First-principles data

Within r²SCAN, Sn6S5Se in C2/m (in the Pb6S5Se lattice) (remark: doubtful: the cells may differ in a second way, such as a distortion that only some of them made, so their differences needn't come from the stated change; without LO-TO splitting) is found to have a highest zone-center phonon frequency of 209 cm-1.
CuGa3As2Se2 in P-4m2 (under an applied pressure of 4.5 GPa) was studied in PET-MAD-S 1.6 (machine-learned potential) (remark: without LO-TO splitting), where its highest zone-center phonon frequency equals 289 cm-1.
MoIr5 in Cmmm (in the CrIr5 lattice) was studied in PBEsol (remark: without LO-TO splitting), where its highest zone-center phonon frequency equals 251 cm-1.
Within MACE-MPA-0 (machine-learned potential), CdSc3N in Pm-3m (remark: without LO-TO splitting) is found to have a highest zone-center phonon frequency of 367 cm-1.
Within PET-OMAD-S (machine-learned potential), SrNiF6 in R-3m (under an applied pressure of 4 GPa) (remark: without LO-TO splitting) is found to have a highest zone-center phonon frequency of 635 cm-1.
Within HISS+SOC, BaPbSO6 in P312 (remark: without LO-TO splitting) is found to have a highest zone-center phonon frequency of 792 cm-1.
Within PBEsol, LaY2In in P4/mmm (remark: without LO-TO splitting) is found to have a highest zone-center phonon frequency of 145 cm-1.
Within MACE-MPA-0 (machine-learned potential), RuIn3 in P4_2/mnm (remark: without LO-TO splitting) is found to have a highest zone-center phonon frequency of 224 cm-1.
Cs2AgAs in Cmcm (+4.5% (001) biaxial strain) was studied in r²SCAN+D4 (remark: without LO-TO splitting), where its highest zone-center phonon frequency equals 209 cm-1.
MgLa2Al7 in P-4m2 was studied in PBEsol (remark: without LO-TO splitting), where its highest zone-center phonon frequency equals 387 cm-1.
Within PBEsol, InAlPAs in Pmc21 (remark: without LO-TO splitting) is found to have a highest zone-center phonon frequency of 402 cm-1.
Cd2HgS2Te in Imm2 (+1.5% (010) biaxial strain) was studied in PBEsol (remark: without LO-TO splitting), where its highest zone-center phonon frequency equals 267 cm-1.
Gd3ScO in Pm-3m was studied in SevenNet-0 (machine-learned potential) (remark: not the ground state; without LO-TO splitting), where its highest zone-center phonon frequency equals 159 cm-1.
Within PBEsol, ordered In0.5Ga0.5Pd in Cmcm (remark: without LO-TO splitting) is found to have a highest zone-center phonon frequency of 213 cm-1.
TiNbMo2 in Pm was studied in PET-OMat-S (machine-learned potential) (remark: without LO-TO splitting), where its highest zone-center phonon frequency equals 235 cm-1.
Within rVV10, CrGa2Se4 in P-3m1 (on the lattice of CrGa2S4) (remark: without LO-TO splitting) is found to have a highest zone-center phonon frequency of 292 cm-1.
Cu2CdSiSe4 in Pmn2_1 (+2% [010] uniaxial strain) was studied in HSE06 (remark: without LO-TO splitting), where its highest zone-center phonon frequency equals 425 cm-1.
K2ScInI4Br2 in P-1 was studied in r²SCAN (remark: without LO-TO splitting), where its highest zone-center phonon frequency equals 242 cm-1.
Within r²SCAN, WC-type NbN (-2% [11-20] uniaxial strain) (remark: without LO-TO splitting) is found to have a highest zone-center phonon frequency of 542 cm-1.
AuLiCuPSe4 in I-4 (+0.5% [001] uniaxial strain) was studied in PET-MAD-S 1.6 (machine-learned potential) (remark: without LO-TO splitting), where its highest zone-center phonon frequency equals 378 cm-1.
CrCuTe4 in P2/m (+3% equibiaxial strain in (100), other strain components zero) was studied in MACE-MPA-0 (machine-learned potential) (remark: without LO-TO splitting), where its highest zone-center phonon frequency equals 193 cm-1.
Within EAM (force field), Fe4Ni5 in I4/mmm (remark: without LO-TO splitting) is found to have a highest zone-center phonon frequency of 272 cm-1.
Within HSE06, Na2YKI5Br in P1 (in the Na2YAgI5Br lattice) (remark: without LO-TO splitting) is found to have a highest zone-center phonon frequency of 187 cm-1.
Experiment gives MoS2 (P63/mmc) at ambient pressure a highest zone-centre phonon of 470 cm⁻¹ (300 K, infrared reflectivity). Within GFN1-xTB (tight binding), 3R-MoS2 in R3m (at 4 GPa) (remark: doubtful: it relaxed to a cell whose proportions differ from the given one's by over 8%; without LO-TO splitting) is found to have a highest zone-center phonon frequency of 417 cm-1.